Calculated properties

Formula & Symmetry & Case & measured & Theory & Remark & Result \\
\hline
ordered Ta$_{0.25}$Nb$_{0.75}$N & Pmm2 & - & - & AM05 & - & theoretical E$_g$ (direct) 0.613 eV \\
Mo5Si3 & P63/mcm & -1% uniaxial strain along [0001] & unstrained Mo5Si3 (I4/mcm): volume = 14.17 Å³/atom (diffraction) & DFT (PBE) & - & average volume per atom 15 A^3/atom \\
PTeAsSe$_2$ & - & two-dimensional structure & - & PW91 & doubtful & electron affinity χ 4.4 eV \\
GeN4Si2Zn & I-4 & uniaxially strained by -1% along [001] & - & DFT (PBEsol) & - & lattice constant a 4.707 angstrom; length of lattice vector c 8.051 angstrom; volumetric mass density 4.658 g/cm³; average nearest-neighbor distance 1.856 angstrom; shortest Ge–neighbor distance in the first coordination shell 2.256 angstrom; longest center-to-vertex distance in the Ge coordination polyhedron 2.256 angstrom \\
ScTaO4 & Cmc21 & - & - & DFT (PBE) & - & average volume per atom 13 A^3/atom \\
NaSb$_3$O$_9$ & P6/mmm & - & - & DFT (PBEsol) & without LO-TO splitting & highest Γ-point phonon frequency 760 cm^-1 \\
molybdenum pentoxide & Cmmm & - & - & rev-vdW-DF2 & - & average volume per atom 13 A^3/atom \\
WMoS3Se & Cm & +1.5% biaxial strain in the (100) plane & - & r2SCAN+rVV10 & - & m$_h$* (harmonic average over directions) 0.626 m0 \\
NaCl-type tin selenide & - & - & volume = 27.27 Å³/atom (diffraction) & r2SCAN+rVV10 & - & average volume per atom 27 A^3/atom \\
Li2PbGeS4 & P-421m & - & - & PET-OMat-S (machine-learned potential) & - & average volume per atom 23 A^3/atom \\
Ta$_2$NbVO$_{10}$ & Pm & uniaxial strain ∥ [100]: +3% & - & DFT (PBE) & - & average volume per atom 14 A^3/atom \\
Al$_3$B$_5$N$_8$ & P3m1 & - & - & DFT (r2SCAN) & - & DOS near E$_F$ (about ±0.4 eV) 0.166 states/eV per atom \\
CaCdSi2O6 & C2/c & on the lattice of CaZnSi2O6 & - & PBE0@PBE & - & theoretical energy band gap 6.6 eV \\
ScIn$_2$GaO$_6$ & R3 & +0.75% isotropic strain within the (0001) plane & - & MACE-MPA-0 (machine-learned potential) & - & E$_{strained}$ − E$_{unstrained}$ 1.309 meV per atom; average in-plane stress (tensile positive) 2.352 GPa \\
IrGe & Pnma & - & - & DFT (PBEsol) & - & DOS near E$_F$ (about ±0.2 eV) 0.564 states/eV per atom \\
gallium(II) sulfide & - & two-dimensional structure, uniaxially strained in-plane by +1.5%, normal to a shortest lattice vector & - & DFT (PBEsol) & - & E$_{strained}$ − E$_{unstrained}$ 1.374 meV per atom; uniaxial membrane stress (negative in compression) 1.224 N/m \\
Ni$_2$SnBi & P$\bar{6}$m2 & - & - & DFT (LDA) & - & DOS near E$_F$ (about ±0.4 eV) 0.558 states/eV per atom \\
GdVO$_3$ & P2$_1$/c & - & - & PBE+U & - & net magnetic moment μ 0.0 μB per atom \\
Sb$_3$In$_2$ & P$\bar{3}$m1 & - & - & DFT (PBE) & - & volumetric mass density 6.418 g/cm³; average nearest-neighbor distance 3.094 angstrom; lattice constant a 4.505 angstrom; length of lattice vector c 8.757 angstrom; mean distance between the Sb site and its first-shell neighbors 3.500 angstrom \\
Zn$_2$SnS$_2$Se & Imm2 & - & - & DFT (PBEsol) & - & ΔE$_f$ -0.4 eV/atom \\
Mn2FeO3 & P2/m & -1.5% biaxial strain in the (001) plane & - & DFT (PBE) & - & lattice constant a 5.293 angstrom; length of lattice vector b 3.059 angstrom; length of lattice vector c 7.692 angstrom; volumetric mass density 5.700 g/cm³; average nearest-neighbor distance 2.165 angstrom; shortest Mn–neighbor distance in the first coordination shell 2.142 angstrom \\
In$_4$Al$_2$B$_2$Sb$_3$As$_5$ & Pm & - & - & PET-OMAD-S+D3(BJ) (machine-learned potential) & - & shear modulus (VRH average) 28.84 GPa; Young's modulus (Voigt–Reuss–Hill average) 75.51 GPa; relative energy vs. Amm2 ordering 12.21 meV per atom; Poisson's ratio (Voigt–Reuss–Hill average) 0.309; empirical Vickers hardness estimate 4.354 GPa; isotropic aggregate V$_P$ 4.351 km/s \\
Sn$_2$GeSeTe$_2$ & P3m1 & - & - & PET-OMat-S (machine-learned potential) & - & shear modulus (VRH average) 16.01 GPa; Young's modulus (Voigt–Reuss–Hill average) 40.54 GPa; elastic stiffness coefficient c$_{11}$ 62.18 GPa; elastic stiffness coefficient c$_{12}$ 18.62 GPa; elastic stiffness coefficient c$_{13}$ 19.97 GPa; elastic stiffness coefficient c$_{33}$ 31.82 GPa \\
chalcopyrite cadmium tin arsenide & I$\bar{4}$2d & - & a = 6.094, c = 11.918 Å (chalcopyrite, x-ray diffraction), density = 5.72 g/cm³ (chalcopyrite) & DFT (r2SCAN) & - & lattice constant a 6.144 angstrom; length of lattice vector c 12.04 angstrom; volumetric mass density 5.569 g/cm³; average nearest-neighbor distance 2.634 angstrom; closest interatomic contact involving tin 2.626 angstrom \\